First-principles data

[PET-OMat-S (machine-learned potential)] SSb2Y3 (P-3m1) (remark: without LO-TO splitting): maximum zone-center phonon frequency (no LO-TO splitting) = 232 1/cm
[r2SCAN+rVV10] Te2W (P-6m2), 2D form, 2 monolayers: CBM effective mass = 0.30 m_e
[N12] TeSe2, P substituting for Se in a sheet, 1 in 24: work function Φ = 4.95 eV
[PBEsol+DMFT] O3SrTc (C2/m), (100) facet, film thickness 6.1 Å: largest screened d-shell local moment in the paramagnetic phase = 0.019 μ_B, largest instantaneous d-shell magnetic moment = 1.689 μ_B
[LDA] C2N2NiS2 (C2/m): calculated Eg = 0.00 eV; vs lab value: band gap = 2.5 eV (powder, diffuse reflectance)
[r2SCAN] D0c AlPt3, point defect Ni(Al), 25% Ni doping: lattice parameter along the a axis = 5.495 Å, cell length c = 7.753 Å, average of the 12 shortest interatomic distances from the doping site = 2.744 Å, relative change in volume per atom = -0.828 %
[r2SCAN] Au2Ga2Sb (P63/mmc), (0001) facet, film thickness 12.8 Å: mean nearest-neighbour distance = 2.664 Å, extent of the slab's atomic coordinates along the surface normal = 11.24 Å, closest atom–atom distance = 2.607 Å
[HSE06] C4MoTi2Zr (R3m), (11-20) facet, film thickness 4.7 Å: work function Φ = 4.06 eV
[PBEsol+DMFT] InNiSb (F-43m), (110) surface, 8.7 Å film: calculated Eg = 0.00 eV
[BEEF-vdW] InPd2 (C2/m), (110) facet, film thickness 3.7 Å (remark: doubtful: it includes the strain energy of another functional's geometry): E_surf = 1.18 J m⁻²
[r2SCAN] Ta2TiW4 (C2/m), (001) facet, film thickness 21.3 Å: density of states within about 0.2 eV of the Fermi energy = 0.734 states/eV per atom
[rVV10] O11Ta2W2 (R-3m): K0 = 55 GPa
[HSE06+D3] In2SSe (P63mc): CBM effective mass = 0.16 m_e
[r2SCAN] WMoGe2Si2 (Amm2), Mn substituting for W, 1 in 6: lattice parameter along the a axis = 4.606 Å, b = 4.612 Å, cell length c = 7.976 Å, average of the 10 shortest interatomic distances from the doping site = 2.622 Å, relative change in volume per atom = -0.606 %
[MGGAC] Ca2H3Br (P-3m1), (10-10) surface, 10.0 Å film: calculated Eg = 2.99 eV
[vdW-DF3-opt1] Cd2Te5Zn3 (Cm), point defect Cu(Cd) (site 2 of 2), 1 of 6 replaced (remark: doubtful: it includes the strain energy of another functional's geometry): substitution energy E_sub = 1.06 eV
[PET-OMat-S (machine-learned potential)] HfZrN (P3m1): minimum optical phonon frequency ω_min at the Γ point (imaginary modes negative) = 126.2 1/cm
[r2SCAN] Al3La2Zn5 (P-4m2), neutral point defect V(La), supercell size: 40 atoms: density of states within about 0.4 eV of the Fermi energy = 0.425 states/eV per atom
[PET-OMat-S (machine-learned potential)] As5B2Ga4Sb (P3m1): K0 = 66 GPa
[PBEsol] NaCl-type NdP, (001) facet, film thickness 5.8 Å: calculated Eg = 0.00 eV
[PBEsol] CoSiTi (P21/m), (010) facet, film thickness 7.3 Å: density of states within about 0.2 eV of the Fermi energy = 0.881 states/eV per atom
[HSE06] GeLa6S2Te3 (C2/m), (010) facet, film thickness 19.3 Å: density of states within about 0.2 eV of the Fermi energy = 0.390 states/eV per atom
[r2SCAN] Ru2PtGa3 (Cmmm): lattice parameter along the a axis = 4.194 Å, b = 12.74 Å, cell length c = 3.104 Å, D_calc = 12.14 g/cc, mean nearest-neighbour distance = 2.592 Å, closest atom–atom distance = 2.571 Å
[HSEsol] GdFe2B2 (I4/mmm): net magnetization = 1.89 μB/atom